| Crystal | Space group | Case | Functional | Result | experiment |
|---|---|---|---|---|---|
| Nb2OTe4Cl10 | No. 2 | - | r2SCAN+rVV10 | volume 27.4 Å³/atom | - |
| YMo2SiC | No. 63 | - | DFT (r2SCAN) | volume 16.1 Å³/atom | - |
| MgGe3Te4 | No. 8 | - | r2SCAN+rVV10 | volume 26.8 Å³/atom | - |
| LiLa2VO6 | No. 5 | - | hybrid DFT (HSE06) | computed band gap 4.76 eV | - |
| ZnAlNOF6 | No. 12 | - | r2SCAN+rVV10 | volume 12.4 Å³/atom | - |
| CaMg3Ge4As8 | No. 81 | - | r2SCAN+rVV10 | density 4.12 g/cm³; energy above competing phases 106 meV/atom; cohesive energy 3.39 eV/atom | - |
| Sc3BeB5 | No. 155 | - | r2SCAN+rVV10 | net magnetic moment 0.00 μB/atom | - |
| Nb17V6Tc8O16 | No. 139 | - | r2SCAN, with independent particles | film's extinction coefficient k at 365 nm 3.19; film's refractive index n at 365 nm 2.84 | - |
| Re5NiOs4 | No. 51 | - | Meep, on r2SCAN | wire-grid extinction ratio at 365 nm 45.5 dB; wire-grid transmittance at 365 nm 62 % | - |
| NaCuAl2Te4 | I-4 | - | r2SCAN+rVV10 | bulk modulus 43 GPa | - |
| Cs6Ta5ReOCl4F30 | No. 1 | - | hybrid DFT (HSE06) | computed least direct gap 2.90 eV; computed band gap with spin-orbit coupling 2.84 eV | - |
| tantalum diselenide | No. 12 | - | optB86b-vdW | volume 21.8 Å³/atom | TaSe2 (P63/mmc): volume = 21.75 Å³/atom (diffraction) |
| Mg4Ag3AuSb4 | I-4c2 | (111) surface | r2SCAN+rVV10 | surface energy 0.77 J/m2 | - |
| KPb4LaSe6 | No. 141 | temperature: 300, mass of: K, mass: 204.4 | Boltzmann equation in r2SCAN+rVV10, with K's mass set to 204.4 | mean lattice thermal conductivity at 300 K by the Boltzmann equation in r2SCAN, with one element's mass changed 1.22 W/(m K); lattice thermal conductivity in its best direction at 300 K by the Boltzmann equation in r2SCAN, with one element's mass changed 1.37 W/(m K); lattice thermal conductivity in its worst direction at 300 K by the Boltzmann equation in r2SCAN, with one element's mass changed 0.93 W/(m K); ratio of the best direction's lattice thermal conductivity to the worst's at 300 K by the Boltzmann equation in r2SCAN, with one element's mass changed 1.48; mean lattice thermal conductivity with one isotope of each element at 300 K by the Boltzmann equation in r2SCAN, with one element's mass changed 1.23 W/(m K); mean width of the phonons, as a share of their frequency, at 300 K by the Boltzmann equation in r2SCAN, with one element's mass changed 7.22 % | - |
| Li2PtSb | No. 216 | (110) surface plane | DFT (r2SCAN) | surface energy 0.73 J/m2 | - |
| Fe4GaAl3 | No. 47 | - | DFT (r2SCAN) | largest atomic moment 2.51 μB; magnetisation 0.00 T; size of the spin polarisation at Fermi level 0.00 % | - |